First-principles data

PBEsol+D3(BJ) gives fluorite-type Al2Cu (Fm-3m, no. 225) an electronic density of states near the Fermi level (within about 0.2 eV) of 0.275 states/eV per atom and an average v_F of 11.51 10⁵ m/s.
PW91 gives a 2D sheet of ZrTi3Te4P2 a vacuum work function of 4.93 eV.
HSE predicts that trigonal TiZr2O6 (P-3m1, no. 164) (on the lattice of HfZr2O6) has a theoretical E_g (direct) of 3.505 eV.
GGA-PBEsol gives BaHg2Si2S7 (Pc) a volumetric mass density of 4.196 g cm⁻³, a ⟨d_NN⟩ of 2.277 Å, an a-axis lattice constant of 6.670 Å, a b-axis lattice constant of 7.480 Å, a c-axis lattice parameter of 14.11 Å and a conventional-cell β of 112.9 degrees.
PET-OMat-S (machine-learned potential) gives CsPbBr2I (P4/mmm) (-0.8% biaxial strain in the (100) plane) a strain energy E_s of 0.826 meV/atom and an avg. in-plane stress (+ = tension) of -0.363 GPa.
r²SCAN predicts that GeSi3O8 (R3m) (remark: doubtful: it includes the strain energy of another functional's geometry) has a formation energy per atom of -2.56 eV atom⁻¹.
LAK gives monoclinic TiNbMoSi6 (P2, no. 3) (+1.5% biaxial strain in the (001) plane) a theoretical band gap of 0.00 eV.
r²SCAN gives pyrite-type ruthenium diselenide (at 6 GPa) an atomic volume of 17.1 Å³ per atom. In experiments on RuSe2 (Pa-3) at ambient pressure, the volume is 17.42 Å³/atom (diffraction).
PET-MAD-S 1.6 (machine-learned potential) gives B2 RuGa (Pm-3m) a polycrystalline P-wave velocity of 5.244 km s⁻¹, a polycrystalline transverse sound velocity of 2.703 km s⁻¹ and a Debye temperature (elastic) of 378.7 K.
HSE03 predicts that a 2D sheet of lead(II) oxide (+1.2% uniaxial strain in its plane, at right angles to a shortest lattice vector) has an ionisation energy of 5.30 eV.
PET-OMat-S (machine-learned potential) predicts that rhombohedral GaBP2 (R3m, no. 160) (remark: without LO-TO splitting) has a top zone-centre optical mode of 711 cm^-1.
r²SCAN predicts that orthorhombic LaScAl2O6 (Imm2, no. 44) (+1.5% uniaxial strain along [001], other dimensions held) has a strain energy E_s of 2.742 meV/atom and an applied uniaxial stress (σ > 0 for tension) of 6.060 GPa.
optB88-vdW gives triclinic Mg3ZnSi4N8 (P1, no. 1) a formation energy per atom of -1.26 eV atom⁻¹.
PET-OMat-S (machine-learned potential) gives PtPd2NiSi4 (Pm) (+1.5% biaxial strain in the (001) plane) an atomic volume of 14.6 Å³ per atom.
GGA-PBE predicts that rhombohedral Cu5Ge2 (R-3m, no. 166) (-1.2% biaxial strain in the (0001) plane) has a lattice strain perpendicular to the (0001) planes of 0.854 %.
PET-OMat-S (machine-learned potential) gives BaSrTi2O6 (Fm-3m) (-1.5% uniaxial strain along [111]) a strain energy E_s of 2.511 meV/atom and an applied uniaxial stress (σ > 0 for tension) of -4.274 GPa.
r²SCAN gives W3ZrO8 (P2/m) an atomic volume of 11.5 Å³ per atom.
HSE06@PBE predicts that alpha-germanium nitride (+2% biaxial strain in the (10-10) plane) has a theoretical band gap of 3.43 eV.
GGA-PBE gives CsN2 (I4/mmm) an atomic volume of 26.3 Å³ per atom.
rev-vdW-DF2 predicts that hexagonal MoVP2I2 (P-6m2, no. 187) has a theoretical band gap of 0.00 eV.
GW (G0W0@PBE) predicts that wurtzite beryllium selenide (-3% biaxial strain in the (0001) plane) has a theoretical band gap of 3.94 eV. In experiments on unstrained BeSe (adamantine, F-43m), the band gap is 4.3 eV (300 K).
HSE06@PBE predicts that alpha-silicon nitride (P31c, no. 159) (-2.4% uniaxial strain along [11-20], other dimensions held) has a theoretical band gap of 6.22 eV. In experiments on unstrained Si3N4 (P31c), the optical gap is 5.6 eV (powder, diffuse reflectance edge).
HSE06@PBE predicts that tetragonal Ge5SiN8 (I-4, no. 82) (+1% biaxial strain in the (001) plane) has a theoretical E_g (direct) of 3.518 eV.
r2SCAN+D3(BJ) predicts that a 2D sheet of ScAsSe2Te (remark: without LO-TO splitting) has a top zone-centre optical mode of 267 cm^-1.
optB88-vdW predicts that trigonal Hf5S6Se4 (P-3m1, no. 164) (P-3m1 order with 10% unlike pairs) (remark: doubtful: it includes the strain energy of another functional's geometry) has a relative energy vs. P3m1 ordering of 1.988 meV/atom.
GFN1-xTB (tight binding) gives hexagonal indium nitride an atomic volume of 17.4 Å³ per atom. When it is measured, the volume is 15.39 Å³/atom (diffraction).
GGA-PBE predicts that RuCoAl2 (P4/mmm) has an electronic density of states near the Fermi level (within about 0.2 eV) of 0.555 states/eV per atom and an average v_F of 3.959 10⁵ m/s.
r²SCAN predicts that monoclinic lanthanum scandate (C2/m, no. 12) has an atomic volume of 16.3 Å³ per atom. Measurements on LaScO3 (Pnma) find a volume of 13.31 Å³/atom (diffraction).
PBEsol+D3 predicts that tetragonal CsPb2Cl5 (I4/mcm, no. 140) (on the lattice of CsPb2Br5) has a theoretical E_g (direct) of 3.728 eV.
r²SCAN predicts that AlSbO4 (P63mc) has a theoretical E_g (direct) of 3.230 eV.
GGA-PBE predicts that Bi2Al4O9 (Pbam) (+1% biaxial strain in the (001) plane) (remark: doubtful) has a harmonic average of the effective mass of holes over crystal directions of 2.188 m_e.
MACE-MPA-0 (machine-learned potential) predicts that orthorhombic TiTaNbAl9 (Fmm2, no. 42) has a formation energy per atom of -0.40 eV atom⁻¹.